Computed values

LaPt$_2$Y (Amm2)
functional: HISS
calculated band-gap energy: 0.00 eV

HgMgTe$_4$Zn$_2$ (P3m1), -3% (0001) biaxial strain, out-of-plane dimension fixed
functional: PBE0
calculated band-gap energy: 2.08 eV

Al$_3$GaN$_4$ (R3m)
functional: HSE06 hybrid DFT
calculated band-gap energy: 4.20 eV
experiment: Al3GaN4 (alloy, P63mc): band gap = 5.2 eV (film, doped, 295 K, photoluminescence)

Cu$_3$MoN$_4$ (Pmn2$_1$)
functional: optB86b-vdW
calculated band-gap energy: 0.00 eV